Simulation summary

[HSE06] CsF6InSi in F-43m: calculated bandgap = 5.97 eV
[r2SCAN] Br2Hg3Te2 in I213: mass density = 7.34 g cm⁻³, energy relative to competing phases = -49 meV per atom, cohesive energy of the solid = 1.66 eV atom⁻¹ [experiment: density 7.59 g/cm³ (cubic, calculated from X-ray cell)]
[r2SCAN] Ir2OsRe (1 0 0) in Pmma: surface energy = 2.86 J/m²
[r²SCAN] Si, doped with 10^19.75 cm⁻³ Ga, grown at 1200 °C with 10^−1 bar of hydrogen, annealed at 300 °C (remark: in holes, at the solubility limit): log₁₀ of the upper limit on doping in cm⁻³ = 20.51
[r2SCAN] AgLi3O2 in Ibam: formation energy = -1.47 eV atom⁻¹
[DD-RSH-CAM, with the vacuum from r²SCAN+rVV10] I4MgSn (1 0 0) in C2/m: ionisation potential of the most stable crystal face calculated with DD-RSH-CAM = 5.79 eV, depth of the DD-RSH-CAM conduction band minimum below the vacuum level = 2.82 eV
[r²SCAN+rVV10] Cu2P2Th in P-3m1: V/N = 17.9 Å³ per atom [experiment: volume 18.18 Å³/atom (diffraction)]
[r2SCAN] FeMoP2 in P63/mmc: V/N = 13.4 Å³ per atom
[r2SCAN] PPt2Rh4 in P4/mmm: calculated bandgap = 0.00 eV
[PBEsol] PrYCo2I in P-6m2 (remark: 4f moments left out; the magnetic order is undecided): maximum local magnetic moment = 0.31 μB, saturation magnetic polarisation Js = 0.00 T, absolute spin polarisation at the Fermi level = 0.0 %, E(lowest non-FM order) − E(FM) = -2 meV per magnetic atom
[PBEsol] Si: the Si(001) surface with 2 Ge, 1 Sb and 1 Si added, structure 8c8f97: energy change from the start = -1.38 eV
[r2SCAN] α-quartz silicon dioxide in P3121: mass density = 2.63 g cm⁻³, cohesive energy of the solid = 6.47 eV atom⁻¹ [experiment: density 2.6 g/cm³ (α-quartz, single crystal), cohesive energy 446 kcal/mol (quartz, 298 K)]